According to CHGNet 0.3.0 (machine-learned potential), InCu3O2 in R-3m (+3.6% biaxial strain in the (0001) plane, other dimensions held) has a lowest optical phonon at the zone centre (negative if imaginary) of -58.78 cm⁻¹.
According to PBE+U, Pb3Ti2SnO9 in Pm (remark: doubtful) has a hole mass (harmonic mean over directions) of 0.595 m_e.
According to PBE+rVV10L, KMgScN$_2$ in P-4m2, #115 (uniaxial strain ∥ [001]: +2.4%) (remark: without LO-TO splitting) has a highest zone-center phonon frequency of 491 cm⁻¹.
According to DFT (r2SCAN), β-manganese pyrovanadate in C2/m, #12 (under uniaxial strain of +3% in the [100] direction, other dimensions fixed) has a largest spin moment on one atom of 4.419 μB, an energy relative to the unstrained cell of 4.178 meV/atom and a uniaxial stress, positive in tension of 3.447 GPa. Experiment gives unstrained Mn2V2O7 (alpha, triclinic, P-1) an ordered moment of 5.19 μB (single crystal, for Mn, 4 K, single-crystal neutron diffraction refinement).
According to DFT-PBE, MgZn2S2Se in P3m1 (+3% biaxial strain in the (0001) plane, other dimensions held) has a mean distance to the nearest neighbour of 2.452 Å, a shortest distance from Mg to its first shell of neighbours of 2.495 Å and a longest distance from Mg to its first shell of neighbours of 2.499 Å.
According to PBE+D3(BJ), InGa2AlO6 in R3 has a formation energy of -2.06 eV per atom.
According to DFT (r2SCAN), TiTaNbC3 in I4mm (-0.8% biaxial strain in the (001) plane) has a strain normal to the (001) plane of 0.328 %.
At the LDA (VWN) level, α-tin selenide in Pnma, #62 (under uniaxial strain of +2.25% in the [010] direction, other dimensions fixed) shows a mean electron effective mass of 0.15 electron masses.
According to DFT-PBE, ZrTi2PtSi4 in Pm (-1.5% uniaxial strain along [010]) has a volume of 15.6 Å³ per atom.
According to hybrid DFT (HSE06), LaYO3 in P3m1 has a computed smallest direct gap of 6.045 eV.
According to PET-OMat-S (machine-learned potential), an atomically thin sheet of tungsten disulfide (WS$_2$) (under an in-plane biaxial strain of +1.6%) has a lowest optical phonon at the zone centre (negative if imaginary) of 283.0 cm⁻¹.
At the rigid-ion Morse (force field) level, BaCaSn2O6 in Pm (remark: doubtful; without LO-TO splitting) shows a highest zone-center phonon frequency of 798 cm⁻¹.
At the HSE06@PBE level, In3GaSe4 in P3m1 (-1% biaxial strain in the (10-10) plane) shows a computed band gap of 0.85 eV.
At the GFN1-xTB (tight binding) level, GeSi4C5 in Cm (+3% uniaxial strain along [010], other dimensions held) shows an energy relative to the unstrained cell of 12.13 meV/atom and a uniaxial stress, positive in tension of 11.05 GPa.
At the GFN1-xTB (tight binding) level, Ge$_5$Si in P3m1, #156 (+2% equibiaxial strain in (0001), other strain components zero) (remark: doubtful: the gap is so narrow that the bands may be crossed or inverted) shows a computed smallest direct gap of 0.113 eV.
At the PET-OMat-S (machine-learned potential) level, chalcopyrite cadmium silicon arsenide in I-42d, #122 shows a volume of 24.8 Å³ per atom.
According to MACE-MPA-0 (machine-learned potential), Ag2PbO2 in C2/c has a volume of 18.8 Å³ per atom. Experimentally, it has a volume of 17.34 Å³/atom (diffraction).
At the SevenNet-0 (machine-learned potential) level, Tb$_3$Al in Pm-3m, #221 (uniaxial strain ∥ [111]: +1%) shows a volume of 27.3 Å³ per atom.
At the PBE+U level, Eu$_2$CdSe$_3$ in Pnma, #62 shows a largest spin moment on one atom of 6.740 μB.
According to GW (G0W0@PBE), GaScO$_3$ in P3m1, #156 (at the lattice parameters of AlScO$_3$) has a computed smallest direct gap of 3.630 eV.
According to PET-OMat-S (machine-learned potential), RuCoIr$_2$Si$_8$ in P2/m, #10 has a volume of 14.9 Å³ per atom.
According to SevenNet-l3i5 (machine-learned potential), MgTiInC in P-6m2, #187 has a volume of 16.6 Å³ per atom.
According to DFT-PBEsol, CoPtNi in Imm2, #44 (under uniaxial strain of +1.5% in the [100] direction, other dimensions fixed) has a net magnetic moment of 0.95 μB per atom.
At the DFT-PBEsol level, Pb$_3$ZrTi$_2$O$_9$ in Pmm2, #25 (under biaxial strain of +0.8% in the (001) plane) shows a computed band gap of 2.13 eV.
According to SCAN, PbVO$_3$ in P4mm, #99 (spins antiparallel between neighbouring (100) planes) (remark: doubtful: it includes the strain energy of another functional's geometry) has an energy relative to the ferromagnetic start of -10.74 meV per V atom.
At the DFT (LDA) level, YScAl$_2$N$_4$ in P2/m, #10 shows a lattice constant a of 5.286 Å, a lattice constant b of 3.095 Å, a lattice constant c of 5.361 Å, a density of 4.904 g/cm³, a mean distance to the nearest neighbour of 2.126 Å and a β of the conventional cell of 109.7 °.
According to DFT-PBE, Sc$_2$AlGaO$_6$ in R3, #146 (under biaxial strain of +1.2% in the (0001) plane) has a hole mass (harmonic mean over directions) of 1.024 m_e, an energy relative to the unstrained cell of 3.556 meV/atom and a mean in-plane stress, positive in tension of 4.809 GPa.
According to PET-OMAD-S (machine-learned potential), Co$_2$SSb$_2$O in Pm, #6 (under biaxial strain of +1.5% in the (010) plane) has a volume of 15.3 Å³ per atom.
According to DFT-PBE, PtAg$_3$ in Pm-3m, #221 (remark: doubtful) has a density of 12.61 g/cm³.
According to DFT-PBEsol, TaMo$_2$W$_4$Al in P4/mmm, #123 has a density of states within about 0.2 eV of the Fermi level of 0.761 states/eV per atom.
At the SevenNet-0 (machine-learned potential) level, Pb$_2$Si$_2$CGe$_3$ in Pm, #6 shows a shear modulus (Hill average) of 11.86 GPa, a Young's modulus (Hill average) of 32.91 GPa, a Poisson's ratio (Hill average) of 0.388, a longitudinal speed of sound in a polycrystal of 3.284 km/s, a transverse speed of sound in a polycrystal of 1.405 km/s and an elastic Debye temperature of 163.4 K.
According to MACE-MPA-0 (machine-learned potential), HfNb$_2$TiC$_4$ in C2/m, #12 (under biaxial strain of -0.5% in the (100) plane) has an energy relative to the unstrained cell of 0.998 meV/atom and a mean in-plane stress, positive in tension of -2.819 GPa.